First-principles data

monoclinic SiCO4 (space group P2_1) by PBEsol → cell volume per atom 10 Å³/atom
rhombohedral Sn5S2Se3 (space group R-3m) by PET-OMat-S (machine-learned potential) → cell volume per atom 27 Å³/atom
cubic perovskite caesium calcium bromide (space group Pm-3m), at a pressure of 3 GPa by r2SCAN → cell volume per atom 34 Å³/atom
monoclinic Sn3SiO8 (space group P2/m), at a pressure of 5 GPa by r2SCAN → cell volume per atom 11 Å³/atom
rhombohedral Ti4NbN5 (space group R-3m), -1.6% uniaxial deformation along [0001] by GFN1-xTB (tight binding) → cell volume per atom 8 Å³/atom
monoclinic Pb4SSeTe2 (space group C2) by LDA → cell volume per atom 29 Å³/atom
Cu3Au-type Pt3Mn by SevenNet-0 (machine-learned potential) → cell volume per atom 15 Å³/atom; vs observed: volume 14.83 Å³/atom (diffraction)
tetragonal TlReS4 (space group I4_1/amd) by PET-MAD-S 1.6 (machine-learned potential) → cell volume per atom 30 Å³/atom
rhombohedral InAlPAs (space group R3m) by PBEsol → cell volume per atom 24 Å³/atom
tetragonal CoRuSi2 (space group P4mm), at a pressure of 9 GPa by PBEsol → cell volume per atom 12 Å³/atom
rhombohedral ZrNb3N4 (space group R-3m) by PET-MAD-S 1.6 (machine-learned potential) → cell volume per atom 11 Å³/atom
cubic VGe3 (space group Pm-3n) by PBEsol → cell volume per atom 16 Å³/atom
trigonal NbWSSe3 (space group P3m1) by GFN1-xTB (tight binding) → cell volume per atom 18 Å³/atom
orthorhombic MgZnO2 (space group Pmn2_1), (001) in-plane biaxial strain of +0.5% by PBEsol → cell volume per atom 12 Å³/atom
alpha-anhydrous zinc sulfate, +0.8% uniaxial deformation along [010] by PBEsol → cell volume per atom 11 Å³/atom; vs observed: unstrained ZnSO4 (Pnma): volume 11.55 Å³/atom (diffraction)
cubic lead titanium oxide (space group Pm-3m) by vdW-DF2 → cell volume per atom 13 Å³/atom; vs observed: PbTiO3 (P4mm): volume 12.67 Å³/atom (158 K, diffraction)